Simulation summary

Cs5Na6Sc36In27Te74 (space group R3) was studied in r2SCAN+rVV10, where its formation energy equals -1.08 eV per atom.
tetragonal TaZn₂Al (space group P4/mmm) was studied in r²SCAN, where its formation energy equals -0.21 eV per atom.
tetragonal CsSrRu₄As₄ (space group P4/mmm) was studied in r²SCAN, where its formation energy equals -0.64 eV per atom.
trigonal LiNi₃Al₂ (space group P3̄m1) was studied in r²SCAN, where its formation energy equals -0.48 eV per atom.
cubic Ag₂₇In₄P (space group Pm3̄m) was studied in r²SCAN, where its formation energy equals 0.00 eV per atom.
BiAs3O6 (space group Pnma) was studied in r2SCAN+rVV10, where its formation energy equals -1.31 eV per atom.
Y4Sb3O (space group P4/nmm) was studied in r²SCAN, where its formation energy equals -1.84 eV per atom.
orthorhombic ordered Hf₀.₅Ti₀.₅O₂ (space group Pmma) was studied in r²SCAN, where its formation energy equals -3.52 eV per atom. Measurements on HfTiO4 (orthorhombic alpha-PbO2 type, disordered, Pbcn) find a formation enthalpy of -2034 kJ/mol (powder, 298 K, oxide-melt solution calorimetry with tabulated oxide enthalpies).